Calculations on NiO4W [P2/c] (-1% biaxial strain in the (001) plane) with TASK (remark: not the ground state) yield a largest single-site spin moment (m_max) of 1.703 μB. Experiment gives NiO4W (P2/c) an ordered moment of 2.25 μB (for Ni, by neutron diffraction, on a single crystal).
With mTASK, we obtain for hexagonal Gd2O2S [P-3m1] a largest single-site spin moment (m_max) of 6.777 μB. In the lab, it shows an ordered moment of 6.78 μB (powder, for Gd, 1.8 K, magnetisation plateau above 12 T).
Calculations on ClCuF5LiSr [P1] with HISS yield a largest single-site spin moment (m_max) of 1.266 μB and a ΔH_mix relative to LiSrCuF6 (P312) and LiSrCuCl6 (P312) of 11.16 meV/atom.
Calculations on 2H-S2V with HSE yield a largest single-site spin moment (m_max) of 1.087 μB.
With MS0, we obtain for BaNi2O7Sn2 [I4/mmm] (remark: not the ground state) a largest single-site spin moment (m_max) of 1.725 μB.
With PBE0, we obtain for Ga2NiS4 [C2/m] (-4.5% uniaxial strain along [010], other dimensions held) a largest single-site spin moment (m_max) of 1.537 μB.
With PBEsol+U, we obtain for GeMn2Te4 [I-42m] a largest single-site spin moment (m_max) of 4.384 μB.
Calculations on F6NiRh [R-3] (+1.2% biaxial strain in the (0001) plane) with sX-LDA yield a largest single-site spin moment (m_max) of 1.848 μB.